According to MACE-MPA-0+D3(BJ) (machine-learned potential), Y2TaNbO8 (space group C222, no. 21) has an E_f of -3.28 eV/atom.

According to DFT-r2SCAN, Pd4TeSeS6 (space group P1) (remark: doubtful: it includes the strain energy of another functional's geometry) has an E_f of -0.32 eV/atom.

According to DFT-PBEsol, a 2D sheet of W4TeS7 has an E_f of -0.69 eV/atom.

At the SevenNet-l3i5 (machine-learned potential) level, NaCrSe2 (space group R-3m, no. 166) shows an E_f of -0.83 eV/atom.

At the MACE-MPA-0 (machine-learned potential) level, MnCoS2 (space group R-3m, no. 166) shows an E_f of -0.31 eV/atom.

According to DFT (LDA), Cs3OI (space group P63/mmc, no. 194) has an E_f of -1.77 eV/atom.

At the DFT-PBE level, Al3PN2 (space group Cmc21) shows an E_f of -1.01 eV/atom.

According to PBE+D3(BJ), CsKB6H6 (space group F-43m, no. 216) (remark: doubtful: it includes the strain energy of another functional's geometry) has an E_f of -0.30 eV/atom.

According to DFT-PBE, Ba2CoMnO5 (space group P4/mmm) has an E_f of -1.96 eV/atom.

At the DFT (LDA) level, Sc2Zn2InGaO8 (space group Cm) (remark: doubtful: it includes the strain energy of another functional's geometry) shows an E_f of -2.45 eV/atom.

At the DFT-r2SCAN level, Hf6Al2CN (space group C2/m) shows an E_f of -0.88 eV/atom.

At the DFT-PBEsol level, Co3AlFe2 (space group P-3m1, no. 164) shows an E_f of -0.24 eV/atom.

At the MACE-MPA-0+D3(BJ) (machine-learned potential) level, LiNbO3 (space group C2/c, no. 15) shows an E_f of -2.62 eV/atom. Measurements on LiNbO3 (rhombohedral, R3c) find a formation enthalpy of -1342 kJ/mol (powder, 298 K, oxide melt solution calorimetry with thermochemical cycle).

At the DFT-r2SCAN level, Ga2SbBi (space group R3m, no. 160) shows an E_f of -0.12 eV/atom.

At the DFT-PBE level, Al4In2As5P (space group Cm) shows an E_f of -0.41 eV/atom.

According to DFT-PBE, ZnSiN2 (space group R3m, no. 160) has an E_f of -0.46 eV/atom.